DFT results

- marcasite-type iron diselenide: GW (G₀W₀@PBE) (remark: doubtful) calculated smallest direct gap 0.843 eV
- Bi2Te3 (R-3m), +2.4% biaxial strain in the (0001) plane, other dimensions held: r²SCAN calculated smallest direct gap 0.400 eV; vs observed: unstrained Bi2Te3 (R-3m): smallest direct gap 0.18 eV
- AsGe2SbTe5 (P3m1): optB88-vdW calculated smallest direct gap 0.373 eV
- ordered Mg0.5Zn0.5O (P4/mmm), +1.5% biaxial strain in the (001) plane, other dimensions held: HSE06@PBE calculated smallest direct gap 4.268 eV; vs observed: Mg0.5Zn0.5O (alloy, P63mc): band gap 4.5 eV (film)
- tetragonal PbTiO3 (P4mm), +1.5% uniaxial strain along [110], other dimensions held: GW (G₀W₀@LDA) calculated smallest direct gap 4.445 eV
- ScInAlN3 (Imm2), -0.5% uniaxial strain along [001]: PBEsol calculated smallest direct gap 2.131 eV
- ordered CsSn0.5Ge0.5I3 (P4/m): HSE06@PBE calculated smallest direct gap 0.992 eV; vs observed: CsSn0.5Ge0.5I3 (alloy, R3m): band gap 1.5 eV (film, optical absorption)
- AlAs6GaIn4 (P3m1), +0.8% biaxial strain in the (0001) plane: HSE06 calculated smallest direct gap 0.724 eV